Calculated properties

disilicon dinitride oxide in Cmc21, no. 36 by PET-OMAD-S+D3(BJ) (machine-learned potential) (remark: without LO-TO splitting) => ω_max(Γ) 1056 cm^-1
AlBN2 in P-4m2, no. 115, -2.4% biaxial strain in the (001) plane by LDA (remark: without LO-TO splitting) => ω_max(Γ) 986 cm^-1
Ca2Zn3Se2Te3 in R3m, no. 160 by PET-OMAD-S (machine-learned potential) (remark: without LO-TO splitting) => ω_max(Γ) 266 cm^-1
D03 Cu3Al by LDA (remark: without LO-TO splitting) => ω_max(Γ) 305 cm^-1
C in Fd-3m by LDA (remark: without LO-TO splitting) => ω_max(Γ) 1324 cm^-1; vs measured: highest zone-centre phonon 1332 cm⁻¹ (diamond, single crystal, T2g, Raman)
rock-salt TiC in Fm-3m, at 9 GPa by MEAM (force field) (remark: without LO-TO splitting) => ω_max(Γ) 687 cm^-1
AlB2-type hafnium diboride, +0.8% uniaxial strain along [0001] by MACE-MPA-0 (machine-learned potential) (remark: without LO-TO splitting) => ω_max(Γ) 724 cm^-1
t-zirconium dioxide, +1% uniaxial strain along [110] by PBEsol (remark: without LO-TO splitting) => ω_max(Γ) 639 cm^-1; vs measured: unstrained ZrO2 (tetragonal, P42/nmc): highest zone-centre phonon 648 cm⁻¹ (powder, Raman spectroscopy)
ordered Sn0.5Ge0.5Te2 in Cmmm, no. 65 by MACE-MPA-0 (machine-learned potential) (remark: doubtful: it relaxed to a cell whose proportions differ from the given one's by over 8%; without LO-TO splitting) => ω_max(Γ) 121 cm^-1
Pb6Se5Te in P-6m2, no. 187 by r²SCAN (remark: without LO-TO splitting) => ω_max(Γ) 149 cm^-1
SrHgCl3 in R3c, no. 161 by PBEsol (remark: without LO-TO splitting) => ω_max(Γ) 201 cm^-1
stannic oxide in C2/c, no. 15 by PBEsol (remark: without LO-TO splitting) => ω_max(Γ) 841 cm^-1; vs measured: SnO2 (rutile, P42/mnm): highest zone-centre phonon 779.2 cm⁻¹ (powder, Raman)
B11 ZrAg by r²SCAN (remark: without LO-TO splitting) => ω_max(Γ) 212 cm^-1
ordered AlP0.5As0.5 in P3m1, no. 156, +1% uniaxial strain along [11-20] by LDA (remark: without LO-TO splitting) => ω_max(Γ) 462 cm^-1
InGaAlSb3 in P63mc, no. 186 by PET-OMat-S (machine-learned potential) (remark: without LO-TO splitting) => ω_max(Γ) 306 cm^-1
CuPt-ordered GaAlAs2 in R3m, +1.5% uniaxial strain along [0001] by LDA (remark: without LO-TO splitting) => ω_max(Γ) 362 cm^-1
ordered Ge0.375Si0.625 in Cmm2, no. 35, +1.6% uniaxial strain along [010] by GFN1-xTB (tight binding) (remark: without LO-TO splitting) => ω_max(Γ) 435 cm^-1
molybdenum disulphide, 2D slab, -0.8% biaxial strain in its plane by PBE (remark: without LO-TO splitting) => ω_max(Γ) 466 cm^-1
ditantalum silicide in I4/mcm, no. 140 by MACE-MPA-0 (machine-learned potential) (remark: without LO-TO splitting) => ω_max(Γ) 377 cm^-1
ordered Si0.5Ge0.5 in P-3m1, no. 164, +2.4% biaxial strain in the (11-20) plane by GFN1-xTB (tight binding) (remark: without LO-TO splitting) => ω_max(Γ) 419 cm^-1; vs measured: Si0.5Ge0.5 (diamond-type random alloy, Fd-3m): highest zone-centre phonon 490 cm⁻¹ (film, 300 K, Raman scattering)
ordered Ge0.75Si0.25 in P3m1, no. 156, +0.75% biaxial strain in the (0001) plane by PBEsol (remark: without LO-TO splitting) => ω_max(Γ) 390 cm^-1
ordered Cd0.5Mg0.5Se in P3m1, no. 156 by PET-OMat-S (machine-learned potential) (remark: without LO-TO splitting) => ω_max(Γ) 262 cm^-1
CsCl-type MgTl, +1.5% biaxial strain in the (001) plane by PBEsol (remark: without LO-TO splitting) => ω_max(Γ) 148 cm^-1
Ge2SiC in Pmm2, no. 25, +2% uniaxial strain along [010] by PBE (remark: without LO-TO splitting) => ω_max(Γ) 740 cm^-1
cubic SZO by PBEsol (remark: without LO-TO splitting) => ω_max(Γ) 570 cm^-1
hexagonal close-packed titanium, +1% uniaxial strain along [1-100] by PBE (remark: without LO-TO splitting) => ω_max(Γ) 180 cm^-1
In2AlAsSb2 in Imm2, no. 44 by LDA (remark: without LO-TO splitting) => ω_max(Γ) 320 cm^-1
ordered Ge0.5Si0.5O2 in I-4, no. 82, +2.25% biaxial strain in the (001) plane by PBE (remark: without LO-TO splitting) => ω_max(Γ) 988 cm^-1
PbCaTa2O6 in I-42m by MACE-MPA-0 (machine-learned potential) (remark: without LO-TO splitting) => ω_max(Γ) 629 cm^-1
ordered HgTe0.25Se0.75 in P-43m, no. 215 by PET-OMAD-S (machine-learned potential) (remark: without LO-TO splitting) => ω_max(Γ) 161 cm^-1
wurtzite aluminum antimonide, +0.75% biaxial strain in the (0001) plane by PBEsol (remark: without LO-TO splitting) => ω_max(Γ) 316 cm^-1; vs measured: unstrained AlSb (F-43m): highest zone-centre phonon 319 cm⁻¹ (infrared reststrahlen reflectivity)
Ba2TiNbO6 in P4/mmm, no. 123 by SevenNet-0 (machine-learned potential) (remark: without LO-TO splitting) => ω_max(Γ) 513 cm^-1